Simulation summary

## InGa5Sb6 (R3), -2% biaxial strain in the (0001) plane
PET-OMAD-S (machine-learned potential) results
volume: 28.6 Å³ per atom

## Au2CrO2 (P-3m1), -0.5% biaxial strain in the (0001) plane
AM05 results
spin polarisation near the Fermi level: 86.44 %
largest spin moment on one atom: 2.172 μB

## Y2AgSi (Amm2, #38)
DFT-r2SCAN results
resistivity at 300 K: 46.4 μΩ cm

## Cu2SnTe3 (Imm2, #44), at 3 GPa
DFT-HSE06 results
volume: 27.5 Å³ per atom

## In3Ga2Al2As7 (I-4m2, #119)
DFT-r2SCAN results
remark: without LO-TO splitting
top optical phonon: 372 cm⁻¹

## TiNb3S8 (C2/m, #12)
vdW-DF3-opt2 results
volume: 18.9 Å³ per atom

## Li2CN2 (I4/mmm, #139)
DFT-PBEsol results
remark: without LO-TO splitting
top optical phonon: 2062 cm⁻¹
measured: highest zone-centre phonon 2035 cm⁻¹ (powder, diffuse-reflectance FTIR)

## MoSe3 (P6322, #182)
DFT (LDA) results
volume: 21.9 Å³ per atom

## RbNaTe (P4/nmm, #129)
SevenNet-0 (machine-learned potential) results
remark: doubtful: it relaxed to a cell whose proportions differ from the given one's by over 8%
elastic constant C44: 7.81 GPa
Poisson's ratio (Hill average): 0.297
longitudinal speed of sound in a polycrystal: 2.572 km/s
transverse speed of sound in a polycrystal: 1.381 km/s
elastic Debye temperature: 136.2 K

## Ti3Pt3Ge2Sn (I-4m2, #119)
DFT-PBEsol results
remark: doubtful
mean electronic relative permittivity: 19.66
long-wavelength refractive index (mean over directions): 4.433

## LuHTeSe (Pm, #6)
HSE06+D3 results
volume: 26.5 Å³ per atom

## GdSnAl3 (I4mm, #107)
DFT-HSE06 results
lowest optical phonon at the zone centre (negative if imaginary): 69.51 cm⁻¹